{"compound": "PtSbAs", "space_group": "P213", "method": "HSE06 hybrid DFT", "computed energy band gap [eV]": 0.40}
{"compound": "BaFeSi4O10", "space_group": "P4/ncc", "method": "r2SCAN+U", "bulk modulus B [GPa]": 89, "measured": "bulk modulus 62 GPa (gillespite I (tetragonal), single crystal, isothermal, static compression)"}
{"compound": "Zr6ON2(213)", "space_group": "Pnnm", "method": "r2SCAN meta-GGA", "work function [eV]": 3.15}
{"compound": "Ni2Co3Ti5Li3Ge5", "space_group": "C2", "method": "r2SCAN+rVV10", "shear modulus [GPa]": 99, "Young's modulus of elasticity [GPa]": 246}
{"compound": "xenotime yttrium orthophosphate(100)", "method": "r2SCAN meta-GGA", "VBM depth below vacuum [eV]": 7.54}
{"compound": "YSnSbO6", "space_group": "P312", "method": "a learned potential, quasi-harmonic to first order, on a structure that the potential relaxed and DFT didn't", "average linear thermal expansion coefficient at 300 K (machine-learning potential) [ppm/K]": 4.0, "mean linear thermal expansion coefficient from 300 to 1000 K predicted by a machine-learning potential [ppm/K]": 5.1, "MLIP-predicted mode-averaged Gruneisen parameter at T = 300 K": 0.76, "MLIP-predicted isochoric thermal pressure coefficient at 300 K [MPa/K]": 1.80, "MLIP-predicted coefficient of thermal expansion α_a at 300 K [ppm/K]": 3.0, "α_b (300 K, MLIP) [ppm/K]": 3.0}
{"compound": "Si8H3Br3", "space_group": "P63", "method": "TASK", "computed E_g^dir − E_g (TASK) [eV]": 0.08}
{"compound": "SiTe2", "space_group": "I-42d", "system": "(112) surface", "method": "r2SCAN meta-GGA", "specific surface energy [J/m^2]": 0.40}
{"compound": "Re2VTa", "space_group": "Fm-3m", "method": "r2SCAN meta-GGA", "bulk modulus B [GPa]": 295}
{"compound": "Be3Rh2La", "space_group": "P6/mmm", "method": "DFT-LDA", "average volume per atom [A^3/atom]": 13.9}
{"compound": "Bi2Pb2Te2Se3", "space_group": "P-3m1", "method": "HSE06+D3", "average volume per atom [A^3/atom]": 29.4}
{"compound": "SnZnTe2", "space_group": "R3m", "method": "HSE06 hybrid DFT", "computed E_g^dir [eV]": 1.12, "crystallographic density D_x [g/cm3]": 5.63, "energy relative to competing phases [meV atom⁻¹]": 73}
{"compound": "Tc7MoZr3Sc", "space_group": "P3m1", "method": "r2SCAN meta-GGA", "heat of formation [eV per atom]": -0.32}
{"compound": "SnNaKSi3As6", "space_group": "C2/c", "method": "r2SCAN meta-GGA", "crystallographic density D_x [g/cm3]": 3.80, "energy relative to competing phases [meV atom⁻¹]": 14, "cohesive energy of the solid [eV per atom]": 3.34}
{"compound": "SnTiF6(22-1)", "space_group": "P1", "method": "r2SCAN meta-GGA", "remark": "perhaps lowered by a distortion", "specific surface energy [J/m^2]": 0.22}
{"compound": "Na2MgSiS4", "space_group": "I-42m", "method": "HSE06 hybrid DFT", "computed energy band gap [eV]": 4.29}
{"compound": "ReBiO4(110)", "space_group": "Cmcm", "method": "r2SCAN meta-GGA", "specific surface energy [J/m^2]": 0.99}
{"compound": "Ti2NiO5", "space_group": "C2/c", "method": "derived from displacements and Berry phases for the dielectric response (r2SCAN)", "frequency of the softest polar mode [1/cm]": 154}
{"compound": "YAgO2", "space_group": "P21/c", "method": "r2SCAN meta-GGA", "r2SCAN phonon thermal conductivity in the a direction at 300 K from Boltzmann transport theory [W/(m K)]": 3.13, "κ_ph(300 K) parallel to b from the Peierls–Boltzmann equation at the r²SCAN level [W/(m K)]": 4.28, "c-axis phonon thermal conductivity κ_ph at T = 300 K (Boltzmann transport equation, r²SCAN meta-GGA) [W/(m K)]": 2.92, "Λ_50 at 300 K (phonon BTE, r2SCAN) [nm]": 25.6, "isotopically pure average lattice thermal conductivity at 300 K (r2SCAN, BTE) [W/(m K)]": 3.75, "Γ_4ph/Γ_total of heat-carrying phonons at 300 K (r2SCAN, BTE) [%]": 11.5}
{"compound": "Ga2NiNa", "space_group": "Cmcm", "method": "r2SCAN+rVV10", "hyperbolic window width ΔE [eV]": 0.00, "chroma √(a*² + b*²)": 10, "CIE L*": 82, "red–green coordinate a*": 1, "b* (yellowness/blueness)": 10, "minimum ħω_p over polarizations [eV]": 1.56}
{"compound": "GeI2 (germanium diiodide)", "space_group": "R-3m", "method": "rev-vdW-DF2", "average volume per atom [A^3/atom]": 35.9, "measured": "GeI2 (P-6m2): volume 32.94 Å³/atom (diffraction)"}
{"compound": "SnTiO4", "space_group": "I41md", "method": "r2SCAN meta-GGA", "heat of formation [eV per atom]": -2.55}
{"compound": "Zn4Si", "space_group": "I4/m", "method": "r2SCAN meta-GGA", "rms electron velocity at the Fermi level [10⁵ m/s]": 14.86, "plasma frequency along the a axis [eV]": 9.97, "intraband plasma frequency for b-axis polarisation [eV]": 9.97, "c-axis plasma frequency [eV]": 10.27}
{"compound": "FeMn5As4", "space_group": "I222", "method": "r2SCAN meta-GGA", "net spin moment [μ_B/atom]": 0.00}